rock-salt AgBr [Fm-3m], (111)-plane biaxial strain: +0.5%; r2SCAN (remark: doubtful); mh* (harmonic average over directions) 0.577 m₀; vs lab value: unstrained AgBr (Fm-3m): hole mass = 0.79 m_e (single crystal, polaron mass; one of two values from band anisotropy, cyclotron resonance)
KLuZr2O6 [Pmm2]; SCAN; mh* (harmonic average over directions) 2.587 m₀
Ta2O5 [Cm], +4.5% strain applied along the [001] axis; PBE; mh* (harmonic average over directions) 2.486 m₀; elastic strain energy 21.22 meV per atom; axial stress under uniaxial loading (tensile positive) 10.95 GPa
cubic AlP, +3.6% strain along the [110] axis, no transverse cell relaxation; LDA; mh* (harmonic average over directions) 0.336 m₀; elastic strain energy 12.41 meV per atom; axial stress under uniaxial loading (tensile positive) 5.433 GPa
CuHgSBr [Pmma], (100)-plane biaxial strain: +1%; PBE (remark: doubtful); mh* (harmonic average over directions) 1.076 m₀
Ge4SSeTe2 [Pm]; LDA (remark: doubtful: the gap is so narrow that the bands may be inverted); mh* (harmonic average over directions) 0.220 m₀
Ga5AlP3As3 [Cm], +1% uniaxial strain along [100]; PBEsol; mh* (harmonic average over directions) 0.166 m₀; elastic strain energy 0.606 meV per atom; axial stress under uniaxial loading (tensile positive) 0.919 GPa
Zr2GeSiO8 [I-4], -1% uniaxial strain along [100]; LDA (remark: doubtful); mh* (harmonic average over directions) 1.394 m₀
BaMnO3 [R3m], (0001) plane strained biaxially by +4.5%, remaining dimensions unchanged; r2SCAN; mh* (harmonic average over directions) 2.563 m₀; maximum local spin moment 2.817 μB; elastic strain energy 41.03 meV per atom; direction-averaged in-plane stress σip (positive for tension) 10.51 GPa; vs lab value: unstrained BaMnO3 (P63/mmc): ordered moment = 1.31 μB (for Mn, 1.7 K, neutron powder diffraction)
La4LuSc3O12 [P-1], strained +1.5% in shear between [010] and [100]; mBJ; mh* (harmonic average over directions) 1.797 m₀
MgZnIn4O8 [F-43m], -3% biaxial strain in the (001) plane; PBE (remark: doubtful); mh* (harmonic average over directions) 3.784 m₀
K3Cl2I [P-6m2], at 2 GPa; PBE; mh* (harmonic average over directions) 0.888 m₀
Li2GaAlO4 [C2/m], (010)-plane biaxial strain: +1.5%; PBE; mh* (harmonic average over directions) 1.166 m₀
K4SnO4 [P-1], (001)-plane biaxial strain: -0.5%; PBEsol (remark: doubtful); mh* (harmonic average over directions) 4.118 m₀
ordered In1.5Ga0.5S3 [R3], (0001)-plane biaxial strain: +1.5%; revTPSS; mh* (harmonic average over directions) 0.709 m₀; elastic strain energy 4.345 meV per atom; direction-averaged in-plane stress σip (positive for tension) 2.298 GPa
CaMn2O4 [C2/c]; WC; mh* (harmonic average over directions) 1.877 m₀; maximum local spin moment 3.551 μB; vs lab value: CaMn2O4 (orthorhombic, Pbcm): ordered moment = 3.6 μB (for Mn, 4.2 K)
Na2MgSe2 [Ibam]; mBJ (remark: doubtful); mh* (harmonic average over directions) 1.464 m₀
ordered InCl0.5Br0.5, two-dimensional crystal; WC; mh* (harmonic average over directions) 0.725 m₀
ordered Ga0.2Al0.8P [Imm2], +1% strain along the [010] axis, no transverse cell relaxation; PBE; mh* (harmonic average over directions) 0.316 m₀; elastic strain energy 0.995 meV per atom; axial stress under uniaxial loading (tensile positive) 1.508 GPa
In4Te2SeS [P3m1], -3% biaxial strain in the (0001) plane; LDA; mh* (harmonic average over directions) 0.295 m₀
In4TeSeS2, two-dimensional crystal; LDA; mh* (harmonic average over directions) 0.245 m₀
KLa2TaO6 [P4mm]; PBE (remark: doubtful); mh* (harmonic average over directions) 2.981 m₀
wurtzite ZnO [P63mc]; PBE; mh* (harmonic average over directions) 0.447 m₀; vs lab value: hole mass = 0.59 m_e (wurtzite, single value)
lithium niobite (LiNbO2), at 3 GPa; LDA; mh* (harmonic average over directions) 0.596 m₀